compound & symmetry & case & method & remark & result & lab value \\
\hline
Sn2Ge3SiN8 & C2 & +3.6% biaxial strain in the (001) plane & DFT-PBE & - & mean electron effective mass 0.14 electron masses & - \\
tetragonal PtCu & P4/mmm, #123 & at p = 9 GPa & DFT-PBE & - & density of states within about 0.2 eV of the Fermi level 0.864 states/eV per atom; mean Fermi velocity 4.098 10⁵ m/s & - \\
SiSn & Fm-3m & - & optB88-vdW & - & density of states within about 0.2 eV of the Fermi level 0.571 states/eV per atom; mean Fermi velocity 12.30 10⁵ m/s; shear modulus (Hill average) 23.31 GPa; Young's modulus (Hill average) 61.23 GPa; energy relative to the R-3m structure 184.3 meV/atom; Poisson's ratio (Hill average) 0.313 & - \\
cubic perovskite strontium titanate & - & +2% strain along [001], no Poisson relaxation & rigid-ion Morse (force field) & - & lowest optical phonon at the zone centre (negative if imaginary) 159.7 cm⁻¹ & - \\
rhombohedral NaTaN2 & R-3m, #166 & (0001) biaxial strain, ε = +4.5% & DFT-PBEsol & - & lowest optical phonon at the zone centre (negative if imaginary) -172.9 cm⁻¹; mean electronic relative permittivity 9.396; long-wavelength refractive index (mean over directions) 3.065 & - \\
rhombohedral Ga2ScAlN4 & R3m, #160 & - & PET-OMat-S (machine-learned potential) & without LO-TO splitting & highest zone-center phonon frequency 687 cm⁻¹ & - \\
wurtzite gallium arsenide & P63mc, #186 & at p = 0.5 GPa & DFT-PBE & - & lattice constant a 4.056 Å; lattice constant c 6.681 Å; density 5.048 g/cm³; mean distance to the nearest neighbour 2.488 Å; shortest distance from Ga to its first shell of neighbours 2.488 Å; longest distance from Ga to its first shell of neighbours 2.499 Å & GaAs (P63mc) at ambient pressure: a = 3.989, c = 6.564 Å (powder); GaAs (zincblende, F-43m) at ambient pressure: density 5.3 g/cm³ (300 K) \\
B2Al2P3As & Amm2 & - & DFT-PBE & - & volume 17 Å³ per atom & - \\
rhombohedral Ga2CS & R3m, #160 & - & PET-OMat-S (machine-learned potential) & - & elastic constant C44 36.87 GPa & - \\
AlGaBi2 & P-4m2 & - & MACE-MPA-0 (machine-learned potential) & doubtful: it relaxed to a cell whose proportions differ from the given one's by over 8% & formation energy 0.1 eV per atom & - \\
tetragonal In2ClI & P4/mmm, #123 & - & MACE-MPA-0 (machine-learned potential) & - & volume 40 Å³ per atom & - \\
GeF2 & Pnma & +3% biaxial strain in the (010) plane, other dimensions held & PBE+D3(BJ) & - & mean distance to the nearest neighbour 1.897 Å; shortest distance from Ge to its first shell of neighbours 1.847 Å; longest distance from Ge to its first shell of neighbours 1.999 Å & - \\
orthorhombic Th3Tl5 & Cmcm, #63 & - & DFT-PBEsol & - & volume 28 Å³ per atom & - \\
monoclinic Ag2PbTe3 & Cc, #9 & - & DFT-PBEsol & - & density 6.684 g/cm³; mean distance to the nearest neighbour 2.745 Å; lattice constant a 7.885 Å; lattice constant b 13.62 Å; lattice constant c 7.930 Å; β of the conventional cell 109.9 ° & - \\
orthorhombic PbRuSe4 & Cmmm, #65 & - & AM05 & - & net magnetic moment 0.0 μB per atom & - \\
trigonal LiInSeTe & P3m1, #156 & - & MACE-MPA-0 (machine-learned potential) & - & bulk modulus 32 GPa & - \\
In2TeSe & R3m & - & r²SCAN+D3(BJ) & - & hole mass (harmonic mean over directions) 0.168 m_e & - \\
trigonal diniobium carbide & P-3m1, #164 & (0001)-plane biaxial strain: +1%, cell clamped out of plane & MACE-MPA-0 (machine-learned potential) & - & energy relative to the unstrained cell 4.642 meV/atom; mean in-plane stress, positive in tension 5.106 GPa & - \\
wurtzite BeO & P63mc & +3% uniaxial strain along [0001], other dimensions held & SevenNet-l3i5 (machine-learned potential) & - & energy relative to the unstrained cell 8.717 meV/atom; uniaxial stress, positive in tension 12.96 GPa & - \\
HgTe & F-43m & +1.6% uniaxial strain along [001] & DFT-r2SCAN & - & energy relative to the unstrained cell 0.401 meV/atom; uniaxial stress, positive in tension 0.345 GPa & - \\
rhombohedral MgCdSSe & R3m, #160 & - & DFT (LDA) & - & elastic constant C33 125.7 GPa; elastic constant C44 46.41 GPa & - \\
Cu2SSe & P3m1 & -2% biaxial strain in the (100) plane & DFT-PBEsol & - & lattice constant c 16.57 Å; density 5.690 g/cm³; mean distance to the nearest neighbour 2.274 Å; shortest distance from Cu to its first shell of neighbours 2.259 Å; longest distance from Cu to its first shell of neighbours 2.886 Å; strain normal to the (100) plane 2.704 % & - \\
monoclinic Ti2NbVO8 & C2/m, #12 & at p = 6 GPa & DFT (LDA) & - & net magnetic moment 0.2 μB per atom & - \\
cubic Ni4Ti3Al & Im-3m, #229 & - & EAM (force field) & - & shear modulus (Hill average) 33.06 GPa; Young's modulus (Hill average) 90.68 GPa; elastic constant C11 125.9 GPa; elastic constant C12 113.3 GPa; elastic constant C44 82.46 GPa; Poisson's ratio (Hill average) 0.371 & - \\
tetragonal Zn3SSe2 & I-4m2, #119 & -3% [001] uniaxial strain & DFT-r2SCAN & without LO-TO splitting & highest zone-center phonon frequency 298 cm⁻¹ & - \\
trigonal HfSSe & P3m1, #156 & - & PBE+D3(BJ) & - & elastic constant C33 44.50 GPa; elastic constant C44 13.01 GPa & - \\
cubic Sr2TiNbO6 & Fm-3m, #225 & - & DFT-PBEsol & - & lattice constant a 7.913 Å; density 5.522 g/cm³; mean distance to the nearest neighbour 2.134 Å; shortest distance from Nb to its first shell of neighbours 1.992 Å; longest distance from Nb to its first shell of neighbours 1.992 Å & - \\
MnP-type nickel germanide & - & +1.6% [100] uniaxial strain & DFT-PBEsol & - & volume 13 Å³ per atom & unstrained NiGe (Pnma): volume 13.40 Å³/atom (diffraction) \\
Ti2Mo2CN & Imm2 & +1.6% biaxial strain in the (100) plane & DFT-PBEsol & - & volume 13 Å³ per atom & - \\
trigonal HfTiWN3 & P3m1, #156 & - & PET-MAD-S 1.6 (machine-learned potential) & doubtful: it relaxed to a cell whose proportions differ from the given one's by over 8% & shear modulus (Hill average) 69.35 GPa; Young's modulus (Hill average) 188.1 GPa; elastic constant C11 282.2 GPa; elastic constant C12 159.5 GPa; elastic constant C13 190.5 GPa; elastic constant C33 342.1 GPa & - \\
monoclinic Ga5Al3N8 & Cm, #8 & +1.5% [001] uniaxial strain & PBE0@PBE & - & computed smallest direct gap 4.549 eV & - \\
rhombohedral CaMgC2O6 & R-3, #148 & at the lattice parameters of CaCdC2O6 & DFT-PBEsol & - & lowest optical phonon at the zone centre (negative if imaginary) 148.3 cm⁻¹; mean electronic relative permittivity 2.725; long-wavelength refractive index (mean over directions) 1.651; birefringence (extraordinary less ordinary index) -0.192 & unstrained CaMgC2O6 (dolomite, R-3): refractive index 1.622 (single crystal, at 589 nm, mean of principal indices), size of the birefringence 0.179 (at 589 nm, uniaxial negative) \\